Simulation summary

crystal	symmetry	system	functional	result	experimental value
scheelite-type lithium gadolinium tetrafluoride	-	-	r2SCANh	spin magnetic moment μ_S on the gadolinium atom 6.88 μB	-
Cu3Au-type ScPt₃	-	-	PET-OMat (a learned potential that was trained on PBE), at its own relaxed structure and not DFT's	enthalpy of formation -1.05 eV/atom	formation enthalpy = -380 kJ/mol
NaInSe₂	R3̄m, rhombohedral	-	r2SCAN+D3	enthalpy of formation -1.03 eV/atom	-
Ba₂SmInSe₅	Cmc2₁, orthorhombic	-	revTPSS	enthalpy of formation -1.74 eV/atom	-
Na₂Be₄(B₂O₅)(BO₃)₂	P1, triclinic	-	r2SCAN0	enthalpy of formation -2.74 eV/atom	-
Cr₅Ge₃	I4/mcm, tetragonal	-	r2SCAN+D4	a-axis lattice constant 9.760 Å; lattice constant c 5.013 Å	a = 9.413, c = 4.78 Å (Cr5Si3 type)
3R-copper aluminum dioxide	-	-	PBE0	volume 10.0 Å³/atom	volume = 10.04 Å³/atom (diffraction)
Hg₇InS₆Cl₅	P1̄, triclinic	geometry from r2SCAN plus rVV10 nonlocal correlation	r2SCAN0	theoretical direct band gap 3.43 eV	-
RbCu₂VS₄	Ama2, orthorhombic	-	HSEsol	volume 22.4 Å³/atom	volume = 22.71 Å³/atom (293 K, diffraction)
scheelite-type lead tungsten oxide	I4₁/a, tetragonal	-	DFT (LDA)	clamped-ion dielectric permittivity ε(∞) 5.28	electronic permittivity = 4.3 (single crystal, in the basal plane, 293 K, infrared reflectivity oscillator fit)
zinc blende mercury(II) selenide	-	-	revPBE	G_iso 13.9 GPa; orientation-averaged Young's modulus 37.0 GPa; ν (polycrystalline) 0.336; elastic modulus C11 47.5 GPa; elastic modulus C12 32.5 GPa; elastic modulus C13 32.5 GPa	shear modulus = 14.8 GPa (isotropic average of measured elastic constants), Poisson's ratio = 0.361 (isotropic average of measured elastic constants), C11 = 62.2 GPa (zinc blende, 292 K, ultrasound), C12 = 46.4 GPa (ultrasonic)
ReCl3	R-3m	-	r2SCAN+D4	theoretical direct band gap 1.08 eV	-
half-Heusler MnNiSb	-	-	vdW-DF2	spin magnetic moment μ_S on the manganese atom 3.70 μB; spin magnetic moment μ_S on the nickel atom 0.25 μB	ordered moment = 3.79 μB (for Mn, 15 K, polarized neutron scattering), ordered moment = 0.19 μB (for Ni, 15 K, polarized neutron scattering)
orthorhombic Ba2SiO4	Pnma	-	rVV10	theoretical direct band gap 4.67 eV	-
L10 platinum manganese	-	-	DFT (r2SCAN)	atomization energy per atom 5.21 eV/atom	-
strontium dinitrate (Sr(NO₃)₂)	Pa3̄, cubic	-	DFT (LDA)	bulk modulus B 46 GPa	bulk modulus = 33.7 GPa (at 293 K)